Simulation summary

compound, space group, case, theory, remark, result, measured
CrWN2, Pmm2, -2% uniaxial strain along [010], revPBE, -, density of electronic states g(E) within roughly 0.2 eV on either side of the Fermi level 0.610 states/eV per atom; mean carrier speed at the Fermi energy 3.389 10⁵ m/s, -
α-PbO, P4/nmm, -, DFT-LDA, -, V/N 18.9 Å³ per atom, volume = 19.64 Å³/atom (diffraction)
Hg2SSe, P-4m2, "+1% biaxial strain in the (001) plane, other dimensions held", revPBE, doubtful: it includes the strain energy of another functional's geometry, E(ε) − E(0) -2.557 meV per atom, -
4H-silicon carbide, #186, -, non-SCC DFTB (tight binding), -, V/N 10.5 Å³ per atom, SiC (R3m): volume = 10.36 Å³/atom (diffraction)
rocksalt titanium monocarbide, #225, -, GGA-PBEsol, -, density of electronic states g(E) within roughly 0.2 eV on either side of the Fermi level 0.152 states/eV per atom, -
MoAsBr, #187, -, PBE+D3(BJ), -, a 3.150 angstrom; cell length c 13.41 angstrom; mass per unit volume 7.226 g/cm³; ⟨d_NN⟩ 2.612 angstrom, -
RbNbSe3, #38, -, SevenNet-l3i5 (machine-learned potential), without LO-TO splitting, top zone-centre optical mode 263 cm-1, -
corundum-type gallium(III) oxide, -, +1% uniaxial strain along [0001], AM05, -, m_e* 0.23 m_e, "Ga2O3 (alpha (corundum, rhombohedral), R-3c): electron mass = 0.316 m_e (film, along c, infrared ellipsometry)"
CuAl3, #221, -, PET-OMAD-S (machine-learned potential), -, K_0 85 GPa, -
Mo6GaBi, #200, -, PET-OMAD-S (machine-learned potential), -, shear modulus (VRH average) 110.3 GPa; Young's modulus (Voigt–Reuss–Hill average) 284.1 GPa; elastic stiffness constant C11 421.4 GPa; elastic stiffness constant C12 124.2 GPa; elastic stiffness constant C44 90.24 GPa; VRH Poisson's ratio 0.288, -
BFO, #161, +0.5% biaxial strain in the (0001) plane, GGA-PBEsol, not the ground state, magnetization M 0.64 μ_B/atom, "BiFeO3 (perovskite): saturation moment per atom = 0.01 μB (in a saturating field, 5 K, weak ferromagnetism of canted antiferromagnet, epitaxial film, SQUID magnetometry)"
GdNi8Si3, #15, -, PBE+U, -, ΔH_f -0.56 eV atom⁻¹, -
Zn2GeP2Br2, #5, -, HSE06@PBE, -, calculated energy band gap 1.22 eV, -
ScLuO3, #156, -, GGA-PBEsol, -, V/N 11.5 Å³ per atom, -
Bi2ScAlO6, P4/mmm, at 6 GPa, GGA-PBE, -, relative volume change -3.344 %, -
orthorhombic barium chloride, -, -, HSE, -, calculated minimum direct band gap 6.350 eV, -